Simulation summary

Crystal	Space group	expt.	Method	Result
ordered Cd0.25Zn0.75S	P-43m	Cd0.25Zn0.75S (alloy, P63mc): band gap = 3.2 eV (film, optical absorption)	DFT-HSE06	calculated smallest direct gap 2.88 eV; calculated band gap with SOC 2.85 eV; ρ 4.27 g/cm³; formation energy with respect to competing phases 16 meV/atom
ilmenite-type cadmium titanate	-	density = 5.8 g/cm³ (ilmenite); CdTiO3 (R-3): band gap = 4.03 eV (film, 174.85 nm, UV-Vis transmission), band gap = 3.98 eV (film, 125.07 nm, UV-Vis transmission)	DFT-HSE06	calculated smallest direct gap 4.75 eV; calculated band gap with SOC 4.66 eV; ρ 5.87 g/cm³; formation energy with respect to competing phases -20 meV/atom
AlSiTe3	P-31m	-	r2SCAN+rVV10	calculated smallest direct gap 1.56 eV
zinc-blende beryllium polonide	-	-	DFT-HSE06	calculated smallest direct gap 2.53 eV; calculated band gap with SOC 1.37 eV
AgCrO4	P-1	-	r2SCANh	calculated smallest direct gap 1.49 eV; calculated band gap with SOC 1.48 eV; ρ 4.39 g/cm³; formation energy with respect to competing phases 88 meV/atom
C5A3 (pentacalcium trialuminate)	-	density = 3067 kg/m³ (X-ray density)	r2SCAN0	calculated smallest direct gap 7.20 eV; ρ 3.10 g/cm³; formation energy with respect to competing phases 3 meV/atom
spinel MgRh2O4	-	-	DFT-HSE06	calculated smallest direct gap 3.14 eV; ρ 6.34 g/cm³; formation energy with respect to competing phases -64 meV/atom
K2NaTlO3	P2_1/c	-	DFT-HSE06	calculated smallest direct gap 2.66 eV
BaMg5Bi4	P-3m1	-	DFT-r2SCAN	calculated smallest direct gap 0.65 eV
CdInSbTe	Cc	-	r2SCAN+rVV10	calculated smallest direct gap 0.54 eV
Cu2MgSiSeS3	Pmn2_1	-	DFT-HSE06	calculated smallest direct gap 2.77 eV
delta′-strontium metasilicate	P2_1/c	-	DFT-HSE06	calculated smallest direct gap 6.53 eV
strontium tellurate (SrTeO4)	P2_1/c	-	DFT-HSE06	calculated smallest direct gap 4.39 eV
Cs2SnSe3	C2/m	-	DFT-HSE06	calculated smallest direct gap 2.78 eV
SrAlTaO5	C2/c	-	DFT-HSE06	calculated smallest direct gap 5.67 eV; ρ 5.86 g/cm³; formation energy with respect to competing phases -5 meV/atom
Cd2SnGeP4	I-4	-	DFT-HSE06	calculated smallest direct gap 1.47 eV